Experimentally, Xe (fcc, Fm-3m) at ambient pressure has a band gap of 9.3 eV.
Task: estimate the HSE06+D3 result for cubic Xe (xenon) (space group Im-3m, No. 229) (at 1.5 GPa).
Answer: calculated bandgap 7.47 eV

Experimentally, Ga2Te5 (I4/m) has a smallest direct gap of 1.36 eV (film, optical absorption corrected for scattering).
Q: What does GLLB-SC give for Ga2Te5 (space group Cmc21)?
A: The calculated bandgap is 1.35 eV.

Task: estimate the GW (G0W0 from HSE06) result for trigonal Ti3Br2Cl4 (space group P3m1, No. 156).
Answer: calculated bandgap 1.06 eV

Task: estimate the HSE06 result for tetragonal In5Pd (space group P4/mmm, No. 123) (uniaxial strain ε = -1.5% along [110]).
Answer: calculated bandgap 0.00 eV

Q: What does PBEsol give for hexagonal Bi2FeTa6 (space group P-62m, No. 189) (with the lattice vectors of Ta6FeSb2)?
A: The calculated bandgap is 0.00 eV.

As measured, SiC (phase not stated) has a band gap of 2.3 eV (298 K, one of two polymorphs).
Q: What does MN12-SX give for SiC (space group P3m1)?
A: The calculated bandgap is 2.82 eV.

Task: estimate the HISS result for monoclinic VZr2HfN4 (space group Cm, No. 8) (uniaxial strain ε = +0.75% along [100]).
Answer: calculated bandgap 0.00 eV

Q: What does r²SCAN+D3(BJ) give for triclinic C4Cl4S3 (space group P-1, No. 2)?
A: The calculated bandgap is 1.98 eV.

Q: What does PBEsol give for trigonal Zn3Hg2Pb3S8 (space group P3m1, No. 156)?
A: The calculated bandgap is 0.42 eV.

Q: What does optPBE-vdW give for monoclinic Ni8PtPdCo2 (space group C2/m, No. 12)?
A: The calculated bandgap is 0.00 eV.

Q: What does HSE06 give for tetragonal AlFe2Mn (space group P4/mmm, No. 123) (with the lattice vectors of MnFe2Ga)?
A: The calculated bandgap is 0.00 eV.

Task: estimate the r²SCAN-L result for orthorhombic ReNbTa2Se8 (space group Pmm2, No. 25).
Answer: calculated bandgap 0.00 eV

Task: estimate the HSE06 result for orthorhombic NiRu7 (space group Pmmm, No. 47).
Answer: calculated bandgap 0.00 eV

Q: What does LC-ωPBE give for trigonal ZnCa2O3 (space group P-3m1, No. 164)?
A: The calculated bandgap is 10.20 eV.

Task: estimate the HSE06+D3(BJ) result for monoclinic C3Br3N3 (space group C2/c, No. 15) (with the lattice vectors of C3Cl3N3).
Answer: calculated bandgap 4.57 eV

Q: What does PBEsol give for monoclinic BaSiP2O8 (space group C2/m, No. 12) ((001) biaxial strain, ε = -1.6%)?
A: The calculated bandgap is 5.54 eV.